Simulation summary

According to optB86b-vdW, K₂Li₂ThS₄ (C2/m) has a computed minimum direct band gap of 2.629 eV.
According to vdW-DF-cx, MgZn₅O₆ (P-3m1) (external pressure of 3 GPa) has a computed minimum direct band gap of 1.499 eV.
At the HISS level, In₂Al₂P₃As (P3m1) shows a computed minimum direct band gap of 2.187 eV.
At the DD-RSH-CAM+SOC level, tetragonal yttrium niobate (uniaxial strain ε = -1.5% along [001]) shows a computed minimum direct band gap of 6.919 eV. Measurements on YNbO4 (C2/c) find an optical gap of 4.4 eV (at an unstated temperature, from Tauc plots of transmittance, on a single crystal).
According to PBE0, MgZn3O4 (P3m1) has a computed minimum direct band gap of 3.620 eV. Measurements on MgZn3O4 (alloy, P63mc) find a band gap of 3.83 eV (film, optical absorption).
According to LDA, AgTlSnCl5F (P1) has a computed minimum direct band gap of 2.224 eV.
At the HSE03 level, CsRb₃Se₂ (P-4m2) shows a computed minimum direct band gap of 2.445 eV.
According to r²SCAN+D4, Ra₃BaO₄ (Cmmm) (lattice fixed to that of Ra₃SrO₄) has a computed minimum direct band gap of 2.032 eV.
At the HSE06 level, PbCd5S6 (R3) (on the lattice of PbCd5Se6) shows a computed minimum direct band gap of 2.280 eV.
According to HSE06, baddeleyite-type NbNO (P21/c) has a computed minimum direct band gap of 2.869 eV. Measurements on NbNO (P21/c) find an optical gap of 2.1 eV (at an unstated temperature, on a film).
According to HSE06, K₂ScInI₄Br₂ (P-1) has a computed minimum direct band gap of 2.881 eV.
At the HSE06 level, Ga2O3 (R-3) shows a computed minimum direct band gap of 4.850 eV. When Ga2O3 (β, C2/m) is measured, the smallest direct gap is 4.9 eV (ARPES).
According to rVV10, HfPt₂Se₅Te (Cm) has a computed minimum direct band gap of 0.657 eV.
At the GW (G0W0 from HSE06) level, BiSc₃In₂N₆ (P3m1) shows a computed minimum direct band gap of 2.607 eV.
According to HSE06, Mg₃CdO₄ (P-6m2) (lattice fixed to that of Mg₃ZnO₄) has a computed minimum direct band gap of 3.305 eV.
According to r2SCAN, Mg₄N₂Se (Cmcm) has a computed minimum direct band gap of 1.727 eV.